With HSE06, we obtain for huntite-type B4Ga3NdO12 (remark: 4f levels left out) a computed smallest direct band-gap energy Eg,dir of 6.80 eV and a computed Eg (with SOC) of 6.61 eV. Calculations on Ag2CdGeTe4 in I-4, #82 with HSE06 yield a computed smallest direct band-gap energy Eg,dir of 0.79 eV and a computed Eg (with SOC) of 0.54 eV. With HSE06, we obtain for Ca2Ge3O8 in C2/m a computed smallest direct band-gap energy Eg,dir of 5.38 eV. Calculations on O7Sr2Ta2 in Cmcm, #63 with HSE06 yield a computed smallest direct band-gap energy Eg,dir of 4.43 eV and a computed Eg (with SOC) of 4.40 eV. Measurements on O7Sr2Ta2 (Cmcm) find a band gap of 4.6 eV and a band gap of 4.5 eV. With r²SCANh, we obtain for GeO5Sn3 in P21, #4 a computed smallest direct band-gap energy Eg,dir of 2.72 eV, a computed Eg (with SOC) of 2.38 eV, a density ρ of 5.72 g/cm³ and a ΔE vs. competing phases of 103 meV/atom. With HSE06, we obtain for half-Heusler NiSnTh a computed smallest direct band-gap energy Eg,dir of 0.61 eV. With r²SCAN+rVV10, we obtain for Ag2In2S3Te in C2, #5 a computed smallest direct band-gap energy Eg,dir of 0.73 eV. With HSE06, we obtain for Bi2K4O5 in P-1, #2 a computed smallest direct band-gap energy Eg,dir of 3.76 eV and a computed Eg (with SOC) of 3.69 eV. With HSEsol, we obtain for Cd4BeSe5 in I-4 a computed smallest direct band-gap energy Eg,dir of 1.90 eV, a computed Eg (with SOC) of 1.76 eV, a density ρ of 5.63 g/cm³ and a ΔE vs. competing phases of 19 meV/atom. With HSE06, we obtain for Rb2MgSnTe4 in I-42m a computed smallest direct band-gap energy Eg,dir of 1.99 eV and a computed Eg (with SOC) of 1.57 eV. Calculations on CdCu2GeS3Se in Cm, #8 with HSE06 yield a computed smallest direct band-gap energy Eg,dir of 1.41 eV and a computed Eg (with SOC) of 1.39 eV. Calculations on ThB4O8 in C2/c with HSE06 yield a computed smallest direct band-gap energy Eg,dir of 7.04 eV, a density ρ of 5.97 g/cm³ and a ΔE vs. competing phases of -5 meV/atom.